DFT results

According to LAK, InAgNCl (R3m) has a theoretical minimum direct band gap of 0.253 eV.

According to PBE, 4H-SiC (-2.4% uniaxial strain along [0001], other dimensions held) has a theoretical minimum direct band gap of 3.354 eV. Experimentally, unstrained SiC (3C, F-43m) has a smallest direct gap of 6.0 eV (298 K).

According to r2SCAN, MgCdZn4O6 (P2/m) (+1.6% biaxial strain in the (001) plane) has a maximum distance from Mg to its first-shell neighbors of 2.176 Å.

At the PET-OMAD-S+D3(BJ) (machine-learned potential) level, InAgPCl (P3m1) shows a softest optical mode frequency at q = 0 (negative if unstable) of 27.97 cm-1.

According to PBEsol, FeLaSi (P4/nmm) (+1% uniaxial strain along [110]) has a DOS near E_F (about ±0.2 eV) of 0.883 states/eV per atom, an E_strain of 1.154 meV/atom and a uniaxial stress (tension positive) of 1.959 GPa.

According to PBEsol, ZnSiN2 (P3m1) (+0.75% biaxial strain in the (0001) plane) has a softest optical mode frequency at q = 0 (negative if unstable) of 162.9 cm-1.

According to TASK, Ruddlesden-Popper Ba2PbO4 (I4/mmm) has a theoretical minimum direct band gap of 2.276 eV.

At the PET-OMat-S (machine-learned potential) level, NiPtFe (P3m1) (+2% biaxial strain in the (0001) plane) shows a V/N of 13.4 Å³/atom.

According to PBE, LuYO3 (P3m1) has a unit-cell parameter a of 3.618 Å, a unit-cell edge length c of 5.834 Å, a density ρ of 7.833 g/cm3, an average nearest-neighbor distance ⟨d_NN⟩ of 2.246 Å, a shortest bond length from O to its first coordination sphere of 2.153 Å and a maximum distance from O to its first-shell neighbors of 2.569 Å.

According to r2SCAN, Cu2S (P43212) (-0.5% uniaxial strain along [110]) has a unit-cell parameter a of 4.054 Å, a unit-cell edge length c of 10.62 Å, a density ρ of 6.058 g/cm3, an average nearest-neighbor distance ⟨d_NN⟩ of 2.272 Å, a shortest bond length from Cu to its first coordination sphere of 2.271 Å and a maximum distance from Cu to its first-shell neighbors of 2.743 Å. Experimentally, Cu2S (tetragonal, P41212) has a density of 5.93 g/cm³ (quenched high-pressure form, specific gravity). Experimentally, unstrained Cu2S (P43212) has a = 3.996, c = 11.287 Å (diffraction).

At the r2SCAN+rVV10 level, HfNb3O8 (Cmmm) shows a V/N of 12.0 Å³/atom.

At the optB88-vdW level, NiAs-type NiBi (P63/mmc) (+2% uniaxial strain along [0001]) shows a DOS near E_F (about ±0.2 eV) of 0.655 states/eV per atom, an average v_F of 6.152 10⁵ m/s, an E_strain of 1.453 meV/atom and a uniaxial stress (tension positive) of 1.165 GPa.

At the PBEsol level, cubic TaN shows a DOS near E_F (about ±0.2 eV) of 0.381 states/eV per atom and an average v_F of 10.05 10⁵ m/s.

According to PET-OMAD-S (machine-learned potential), normal spinel TiMg2O4 (at 2.5 GPa) has a V/N of 10.3 Å³/atom.

At the r2SCAN level, B27 TiSi (+3% uniaxial strain along [001], other dimensions held) shows a DOS near E_F (about ±0.2 eV) of 0.307 states/eV per atom, an E_strain of 12.74 meV/atom and a uniaxial stress (tension positive) of 8.772 GPa.

At the PBEsol level, Al8SrBa (Cmmm) (-0.8% uniaxial strain along [100]) shows a theoretical energy band gap of 0.00 eV.

At the PBEsol level, hexagonal close-packed Y shows a V/N of 31.3 Å³/atom. Experimentally, it has a volume of 33.79 Å³/atom (diffraction).

According to CHGNet 0.3.0 (machine-learned potential), TiZrO4 (I-4m2) (remark: without LO-TO splitting) has a highest Γ-point phonon frequency of 596 cm-1. Experiment gives TiZrO4 (alloy, Pbcn) a highest zone-centre phonon of 799 cm⁻¹ (Raman spectroscopy).

According to PBEsol, AgCo3 (Imm2) (+4.5% shear strain between [001] and [010]) has an average nearest-neighbor distance ⟨d_NN⟩ of 2.423 Å, a shortest bond length from Ag to its first coordination sphere of 2.566 Å and a maximum distance from Ag to its first-shell neighbors of 2.782 Å.

According to LDA, a two-dimensional structure of PbTe has a formation enthalpy of -0.21 eV atom⁻¹.

According to PET-MAD-S 1.6 (machine-learned potential), SnGeSi6 (R3m) (at 2 GPa) (remark: without LO-TO splitting) has a highest Γ-point phonon frequency of 492 cm-1.

At the HSEsol level, a two-dimensional structure of Ti2SSe2Te (remark: doubtful: this k-mesh is coarse for a metal) shows a work function φ of 5.08 eV.

At the PBEsol level, SnHfO2Te2 (Cmmm) (at 16 GPa) shows a unit-cell parameter a of 6.637 Å, a lattice constant b of 9.787 Å, a unit-cell edge length c of 3.280 Å, a density ρ of 9.109 g/cm3, an average nearest-neighbor distance ⟨d_NN⟩ of 2.264 Å and an average distance from the Te site to its 3 nearest neighbors of 2.720 Å.

At the rVV10 level, Mo2SeTe3 (P3m1) (-1% uniaxial strain along [0001]) shows a theoretical minimum direct band gap of 0.728 eV.

According to r2SCAN, InAgPBr (P2/m) (at 6 GPa) has a V/N of 20.8 Å³/atom.

According to PET-OMat-S (machine-learned potential), CoPt2NiSi4 (Pm) (+1% uniaxial strain along [001]) has a V/N of 13.6 Å³/atom.

According to WC, AgCuS (Cmcm) (at 20 GPa) has a theoretical energy band gap of 0.00 eV. Experiment gives AgCuS (room-temperature orthorhombic (beta), Cmc21) at ambient pressure a band gap of 0.9 eV (optical diffuse reflectance).

At the LDA level, Mo3WO12 (Pm) shows a hole effective mass m_h* harmonically averaged over directions of 1.722 m₀.

According to PBE, Cd2PbF6 (I4/mmm) (+3% biaxial strain in the (001) plane) (remark: doubtful) has an E_strain of 11.11 meV/atom.

According to TPSS, PbAg2GeTe4 (Ama2) (-0.8% biaxial strain in the (001) plane) has a theoretical energy band gap of 0.43 eV.

According to GFN1-xTB (tight binding), MoWS4 (P-6m2) (-2% biaxial strain in the (0001) plane) (remark: doubtful: it relaxed to a cell whose proportions differ from the given one's by over 8%) has a V/N of 16.7 Å³/atom.

At the PBE level, InScN2 (R-3m) (+1% biaxial strain in the (0001) plane) shows a static ε_r of 54.4.